Q: What does r2SCAN meta-GGA give for ScRh2Si2 (space group I4/mmm)?
A: The bulk modulus is 177 GPa.

Q: What does r2SCAN meta-GGA give for Ge1 Te1 Tl1 Zr1 (space group P4/nmm, no. 129)?
A: The bulk modulus is 57 GPa.

Q: What does r2SCAN meta-GGA give for B4 Cr3 (space group Immm, no. 71) (without spin polarization)?
A: The bulk modulus is 317 GPa.

Q: What does r2SCAN meta-GGA give for Ta3Re3Si2B (space group P-62m)?
A: The bulk modulus is 294 GPa.

Q: What does r2SCAN meta-GGA give for Li1 N2 Ta1 (space group R-3m, no. 166) (without spin polarization)?
A: The bulk modulus is 151 GPa.

Task: estimate the r2SCAN meta-GGA result for Be3 Co4 Si1 (space group I4/mmm, no. 139).
Answer: bulk modulus 232 GPa

Q: What does r2SCAN meta-GGA give for Cd1 Fe1 O3 (space group R-3, no. 148)?
A: The bulk modulus is 162 GPa.

Task: estimate the DFT (PBE) result for Ag7 Ga5 Mg4 (space group P-43m, no. 215).
Answer: bulk modulus 66 GPa

Q: What does DFT (PBE) give for Ni5AlSi2 (space group Pbam)?
A: The bulk modulus is 190 GPa.

Q: What does r2SCAN+U give for Co4 Cr16 O39 (space group Pmm2, no. 25)?
A: The bulk modulus is 231 GPa.

Task: estimate the r2SCAN meta-GGA result for O6 W1 Y2 (space group Cm, no. 8).
Answer: bulk modulus 177 GPa

Task: estimate the r2SCAN meta-GGA result for C1 N1 Np1 Th1 (space group P4/nmm, no. 129).
Answer: bulk modulus 161 GPa

Task: estimate the r2SCAN+rVV10 result for multilayer Ti2CO2 MXene.
Answer: bulk modulus 109 GPa

Task: estimate the r2SCAN+rVV10 result for Ag1 Au2 Bi2 K3 (space group C2/m, no. 12).
Answer: bulk modulus 24 GPa

Q: What does r2SCAN meta-GGA give for Ge1 Mn1 Nb1 (space group P-62m, no. 189)?
A: The bulk modulus is 153 GPa.

Task: estimate the r2SCAN meta-GGA result for Li3LuY2As4 (space group R-3m).
Answer: bulk modulus 70 GPa

Task: estimate the r2SCAN meta-GGA result for α-PdSn2.
Answer: bulk modulus 92 GPa

Task: estimate the DFT (PBE) result for B4 Ce1 (space group P4/mbm, no. 127).
Answer: bulk modulus 182 GPa

As measured, BaBr2 (Pnma) has a bulk modulus of 38.6 GPa.
Q: What does r2SCAN meta-GGA give for PbCl2-type BaBr2?
A: The bulk modulus is 27 GPa.

Task: estimate the DFT (PBE) result for Ta2 Ti1 V3 (space group R-3m, no. 166).
Answer: bulk modulus 176 GPa

Task: estimate the r2SCAN meta-GGA result for Ti2CH (space group Fd-3m, no. 227).
Answer: bulk modulus 175 GPa

Task: estimate the r2SCAN meta-GGA result for B2 Co1 Gd1 Ir2 (space group P6_222, no. 180).
Answer: bulk modulus 231 GPa

Measurements on BaClF (P4/nmm) find a bulk modulus of 44 GPa (single crystal, 298 K, ultrasonic pulse echo and Brillouin scattering).
Q: What does r2SCAN+rVV10 give for matlockite-type BaClF (space group P4/nmm, no. 129)?
A: The bulk modulus is 50 GPa.

Q: What does r2SCAN meta-GGA give for imiterite (Ag2HgS2) (without spin polarization)?
A: The bulk modulus is 61 GPa.

Task: estimate the r2SCAN+rVV10 result for Be3 Cu1 K2 P3 (space group P6_3mc, no. 186).
Answer: bulk modulus 60 GPa

Task: estimate the r2SCAN+U result for Co2 K2 O5 (space group C2/m, no. 12).
Answer: bulk modulus 62 GPa

Q: What does r2SCAN meta-GGA give for C5 Eu1 Ta2 W2 (space group R-3m, no. 166)?
A: The bulk modulus is 278 GPa.

Task: estimate the r2SCAN meta-GGA result for MoSi2-type Ti2Pd (space group I4/mmm).
Answer: bulk modulus 152 GPa

Q: What does r2SCAN meta-GGA give for La1 Ni1 P2 Pd1 (space group I-4m2, no. 119) (without spin polarization)?
A: The bulk modulus is 134 GPa.

Q: What does r2SCAN meta-GGA give for ZnCrF6 (space group R-3)?
A: The bulk modulus is 32 GPa.

Q: What does r2SCAN+rVV10 give for Zr2SnS6 (space group P-31m)?
A: The bulk modulus is 35 GPa.

Experimentally, AlF3 (R-3c) has a bulk modulus of 53.06 GPa (powder, 295 K, diamond-anvil X-ray diffraction).
Q: What does r2SCAN meta-GGA give for AlF3 (space group P6/mmm)?
A: The bulk modulus is 110 GPa.